Calculated properties

When PbGeO3 (R-3) is measured, the volume is 17.08 Å³/atom (293 K, diffraction). r2SCAN predicts that rhombohedral PbGeO3 (No. 148) has an atomic volume of 17.1 Å³ per atom.
PBE predicts that monoclinic LaYSc2O6 (No. 11) has an atomic volume of 13.0 Å³ per atom.
r2SCAN predicts that KCo4O8 (R3m) has an atomic volume of 13.4 Å³ per atom.
r2SCAN predicts that tetragonal RbCdBr3 (No. 127) has an atomic volume of 32.6 Å³ per atom.